Simulation summary

SCAN predicts that an ultrathin sheet of ordered In0.5Ga0.5Se (P63mc) (3 layers thick) (remark: doubtful) has an ionization potential (IP) of 5.3 eV.
HSE03 predicts that the (001) face of ordered Hf0.5Zr0.5O2 (P21/c) (10.7 Å thin film) has an ionization potential (IP) of 7.5 eV.
r2SCAN+D3(BJ) predicts that the (010) face of LiAsSe2 (Cc) (13.5 Å thin film) has an ionization potential (IP) of 5.4 eV.
HSE06 gives a slab model of the (001) surface of plumbous fluoride (with a thickness of about 8 Å) an ionization potential (IP) of 7.4 eV.
optB88-vdW gives an ultrathin sheet of PtPdTe2Se2 (Pm) (1 ML) (remark: doubtful) an ionization potential (IP) of 5.6 eV.
PBEsol predicts that an ultrathin sheet of lead bromoiodide has an ionization potential (IP) of 6.3 eV.
HSEsol predicts that the (100) surface of HfO2 (Pca21) (5.2 Å film) has an ionization potential (IP) of 8.6 eV.
r2SCAN predicts that the (10-10) surface of Hg3Zn2CdS3Se3 (P31m) (18.5 Å film) has an ionization potential (IP) of 5.8 eV.
PBEsol predicts that the (100) face of matlockite-type BaFI (11.5 Å thin film) has an ionization potential (IP) of 5.2 eV.
PBEsol predicts that the (0001) face of InGaO3 (R-3) (4.7 Å thin film) has an ionization potential (IP) of 5.3 eV.
HSE06@PBE gives an ultrathin sheet of AlGaSeS (remark: doubtful) an ionization potential (IP) of 6.5 eV.
PBEsol gives the (001) surface of wolframite-type ScTaO4 (P2/c) (7.7 Å film) an ionization potential (IP) of 6.3 eV.
PBE+D3 predicts that the (11-20) face of Al2NP (R3m) (6.9 Å thin film) has an ionization potential (IP) of 5.3 eV.
r2SCAN predicts that the (10-10) face of PbCdSSe (P63mc) (10.7 Å thin film) has an ionization potential (IP) of 5.5 eV.
PBEsol gives the (11-20) face of ordered Ga0.8Al0.2P (R3m) (3.9 Å thin film) an ionization potential (IP) of 5.7 eV.
PBE predicts that the (100) surface of monoclinic AlGaO3 (C2/m) (5.2 Å film) has an ionization potential (IP) of 6.7 eV.
PBE gives the (11-20) face of Al2CS (R-3m) (6.4 Å thin film) an ionization potential (IP) of 4.7 eV.
LDA gives an ultrathin sheet of BiSbSeTe2 (P21/m) (1 ML) an ionization potential (IP) of 5.2 eV.
LDA predicts that a sheet of Hf3SeS5 (P31m) (1 layer) has an ionization potential (IP) of 6.3 eV.
HSE06@PBE predicts that the (100) face of ordered GaP0.8Sb0.2 (Imm2) (8.0 Å thin film) has an ionization potential (IP) of 5.6 eV.
PBEsol predicts that the (10-10) face of β-copper monochloride (6.4 Å thin film) has an ionization potential (IP) of 5.1 eV.
HSEsol gives the (11-20) face of GaAl2SbAs2 (P3m1) (8.4 Å thin film) an ionization potential (IP) of 5.5 eV.
r2SCAN predicts that the (0001) surface of ScInO3 (R-3) (4.8 Å film) has an ionization potential (IP) of 5.5 eV.
PBE0@PBE predicts that the (110) face of zinc-blende aluminum monophosphide (F-43m) (9.7 Å thin film) has an ionization potential (IP) of 6.5 eV.
LDA gives an ultrathin sheet of GeAsSe (Pnna) (2 layers thick) an ionization potential (IP) of 5.8 eV.
HSE06 gives the (010) face of Pb3Sn2Se2Te3 (Imm2) (6.3 Å thin film) an ionization potential (IP) of 4.2 eV.
PBE+D3 predicts that the (001) face of CsGaS2-mC16 (5.5 Å thin film) has an ionization potential (IP) of 4.8 eV.
PBE+D3(BJ) gives the (11-20) surface of wurtzite MgTe (P63mc) (11.4 Å film) an ionization potential (IP) of 5.9 eV.
PBE+D3 predicts that the (110) face of Cs2AgGaF6 (Fm-3m) (6.4 Å thin film) has an ionization potential (IP) of 6.4 eV.
PBEsol gives the (11-20) face of Ge5Si2C (P3m1) (3.8 Å thin film) an ionization potential (IP) of 5.0 eV.
PW91 gives the (110) face of zinc-blende gallium(III) antimonide (13.2 Å thin film) an ionization potential (IP) of 4.4 eV. In the lab, the (110) surface of GaSb (F-43m) shows an ionisation energy of 4.91 eV ((110) face).
r2SCAN+D3(BJ) predicts that an ultrathin sheet of MoSTe (R3m) (1 ML) (remark: doubtful) has an ionization potential (IP) of 4.5 eV.